Simulation summary

## YTeS (Cm)
MACE-MPA-0 (machine-learned potential) results
lowest optical phonon at the zone centre (negative if imaginary): 60.41 cm⁻¹

## RhCu5 (P4/mmm)
PBEsol results
volume: 11.9 Å³ per atom

## Ta2MnPd9 (I4/mmm)
r2SCAN+rVV10 results
remark: not the ground state
density of states within about 0.4 eV of the Fermi level: 0.487 states/eV per atom
spin polarisation near the Fermi level: 6.81 %
largest spin moment on one atom: 4.423 μB

## Ba2LaAu (Pmmn)
PBEsol results
density of states within about 0.2 eV of the Fermi level: 1.429 states/eV per atom

## Co3PtAl2 (Cm)
HSE06 results
computed band gap: 0.00 eV

## Mn2AlB2 MAB phase, uniaxially strained by +1% along [001]
HSE06 results
density of states within about 0.2 eV of the Fermi level: 0.103 states/eV per atom
spin polarisation near the Fermi level: 99.16 %
largest spin moment on one atom: 0.628 μB
energy relative to the unstrained cell: 1.537 meV/atom
uniaxial stress, positive in tension: 5.510 GPa
experimental value: unstrained Mn2AlB2 (Cmmm): ordered moment = 0.71 μB (for Mn, at 1.6 K, by neutron diffraction)

## PbO2 (C2/m)
MACE-MPA-0 (machine-learned potential) results
formation energy: -0.98 eV per atom
experimental value: PbO2 (tetragonal, P42/mnm): formation enthalpy = -277.4 kJ/mol (298 K)

## Mg2Cd3S3Te2 (R3m)
HSE06 results
computed smallest direct gap: 1.032 eV

## IrNi6Cu (P4/mmm)
LDA results
density of states within about 0.2 eV of the Fermi level: 1.713 states/eV per atom
spin polarisation near the Fermi level: -15.99 %
largest spin moment on one atom: 0.333 μB

## HfCrN (P4/nmm), uniaxially strained by +1% along [001]
rMS-RPBEl results
volume: 11.8 Å³ per atom

## AgAl4 (R-3m), -3.6% [1-100] uniaxial strain, lateral dimensions fixed
HISS results
computed band gap: 0.00 eV

## MgIn2Se4 (P-42m)
HSE03 results
remark: doubtful: it includes the strain energy of another functional's geometry
energy relative to the R-3m structure: 3.01 meV/atom

## Hf3Ta4N7 (C2/m)
HISS results
density of states within about 0.4 eV of the Fermi level: 0.153 states/eV per atom

## CdPb5S2Se4 (P1)
PET-MAD-S 1.6 (machine-learned potential) results
shear modulus (Hill average): 20.89 GPa
Young's modulus (Hill average): 53.51 GPa
Poisson's ratio (Hill average): 0.281
longitudinal speed of sound in a polycrystal: 3.001 km/s
transverse speed of sound in a polycrystal: 1.657 km/s
elastic Debye temperature: 181.4 K

## Au7Ge (Fm-3m)
PET-OMat-S (machine-learned potential) results
lowest optical phonon at the zone centre (negative if imaginary): -30.48 cm⁻¹

## Ba2HgSbBi (Cmc21), -0.75% biaxial strain parallel to (001)
r2SCAN results
lattice constant a: 4.950 Å
lattice constant b: 18.56 Å
lattice constant c: 8.482 Å
density: 6.872 g/cm³
mean distance to the nearest neighbour: 3.202 Å
shortest distance from Ba to its first shell of neighbours: 3.453 Å